Computed values

Ca7PdSn16O32 (space group Cm) by r2SCAN -> mean atomic volume 15.2 Å³/atom
cubic Sc<sub>2</sub>GeSe<sub>4</sub> (space group Fd-3m, no. 227) by HSE06 -> calculated VBM–CBM gap 1.26 eV
rhombohedral Sn<sub>3</sub>Co<sub>2</sub>Te<sub>3</sub> (space group R-3, no. 148) by r2SCAN -> mean atomic volume 23.8 Å³/atom
cubic In<sub>3</sub>SeS<sub>3</sub> (space group I-43m, no. 217) by r2SCAN -> total magnetic moment per atom 0.00 μB per atom
(001)-oriented alpha-tungsten monoboride surface (space group I4<sub>1</sub>/amd, no. 141) by the study of adsorption in HSE06 (starting from r2SCAN's structures) -> E<sub>ads</sub> of CO (HSE06) -1.873 eV
orthorhombic NiNbSi (space group Pnma, no. 62) by r2SCAN -> incompressibility 222 GPa
monoclinic magnesium metaborate (space group C2/c, no. 15) by r2SCAN -> mass per unit volume 3.34 g/cm3, decomposition energy (negative if stable) 41 meV per atom, cohesive energy 6.33 eV per atom
tetragonal In<sub>2</sub>TeS<sub>4</sub> (space group P4<sub>2</sub>/mcm, no. 132) by r2SCAN -> mass per unit volume 4.03 g/cm3, decomposition energy (negative if stable) 57 meV per atom, cohesive energy 3.19 eV per atom
tetragonal PdTiZr (space group P4/nmm, no. 129) by r2SCAN, with faces that a learned potential relaxed and DFT didn't -> E<sub>f</sub> (5 nm NP, from slabs relaxed by MLIP, not DFT) -0.157 eV per atom
Sc2MgN (space group P63/mmc) by r2SCAN -> shear modulus G 39 GPa, Young's modulus 100 GPa
tetragonal Sn<sub>6</sub>Co<sub>4</sub>Nd (space group I-42m, no. 121) by r2SCAN+rVV10 -> formation energy per atom -0.18 eV per atom
monoclinic Sc<sub>4</sub>Te<sub>4</sub>Se (space group C2/m, no. 12) by HSE06 -> calculated VBM–CBM gap 0.00 eV
monoclinic ZrAg<sub>2</sub>Se<sub>3</sub> (space group C2/m, no. 12) by r2SCAN -> total magnetic moment per atom 0.00 μB per atom
orthorhombic zinc germanate (space group Pnma, no. 62) by HSE06 -> calculated E<sub>g</sub>^dir 4.05 eV, calculated band-gap energy (incl. SOC) 4.05 eV; vs observed: Zn2GeO4 (R-3): band gap = 4.9 eV (300 K), band gap = 4.68 eV
CaAl2Te4 (space group P4/nbm) by HSEsol -> total magnetic moment per atom 0.00 μB per atom
LiCaSb (space group P4/nmm) by r2SCAN+rVV10 -> total magnetic moment per atom 0.00 μB per atom
rhombohedral ordered Mg<sub>0.5</sub>Hg<sub>0.5</sub>SnS<sub>3</sub>O<sub>12</sub> (space group R3, no. 146) by r2SCANh -> calculated E<sub>g</sub>^dir 4.51 eV, calculated band-gap energy (incl. SOC) 4.43 eV, mass per unit volume 3.70 g/cm3, decomposition energy (negative if stable) -5 meV per atom
hexagonal CAs (space group P6<sub>3</sub>/mmc, no. 194), spin polarization neglected by r2SCAN -> mass per unit volume 4.68 g/cm3, cohesive energy 4.60 eV per atom
Al15Si8BiSe8 (space group C2) by r2SCANh -> mean atomic volume 23.7 Å³/atom
γ′-Co<sub>3</sub>Ta by OFR2 -> mean atomic volume 11.6 Å³/atom; vs observed: volume = 12.36 Å³/atom (diffraction)
triclinic Ti<sub>7</sub>PbO<sub>16</sub> (space group P1, no. 1) by r2SCANh -> total magnetic moment per atom 0.00 μB per atom
V2SiC (space group P63/mmc), neutral Si vacancy, Si-rich by r2SCAN -> energy of formation 1.23 eV
orthorhombic BiSc<sub>4</sub>S<sub>2</sub> (space group Pnma, no. 62) by r2SCAN+rVV10 -> mean atomic volume 20.6 Å³/atom
(110)-oriented orthorhombic Cd<sub>4</sub>Ag<sub>4</sub>Ba<sub>3</sub> surface (space group Immm, no. 71) by r2SCAN -> surface formation energy 0.56 J m-2